Formula, Symmetry, Case, Method, Remark, Electron effective mass [m_0], measured
orthorhombic ZnGeO₂, #36, -, DFT-PBE, -, 0.35, -
wurtzite MgO, -, +3.6% shear strain between [1-100] and [0001], DFT-PBE, -, 0.34, -
orthorhombic Bi₂S₃, #62, -1% uniaxial strain along [010], DFT (LDA), -, 0.43, "Bi2S3 (Pnma): electron mass = 0.76 m_e (polycrystal, 3.4e+19 carriers per cm³, 295 K)"
hexagonal MoSeTe, #187, -, PBE+D3(BJ), doubtful, 0.73, -
hexagonal Lu₂InGaO₆, #187, -, DFT-r2SCAN, -, 0.38, -
monoclinic Y₂Cl₃, #12, "+3.6% biaxial strain in the (001) plane, other dimensions held", DFT-PBE, -, 2.37, -
monoclinic InAsAlN₃, #4, -, RPBE, doubtful, 0.61, -
monoclinic AuScCl₄, #12, -, DFT-PBE, doubtful, 1.27, -
trigonal ordered Mg₀.₅Zn₀.₅O, #156, -, DFT-PBE, -, 0.27, -
hexagonal ordered W₀.₇₅Mo₀.₂₅O₂, #187, -, r2SCAN+rVV10, -, 0.63, -
trigonal SrBiSbO₆, #149, at 20 GPa, PBE+D3, -, 0.39, -
trigonal BaSrMg₄Bi₄, #164, "+2.4% uniaxial strain along [1-100], other dimensions held", DFT-PBE, doubtful: the gap is so narrow that the bands may be inverted, 0.03, -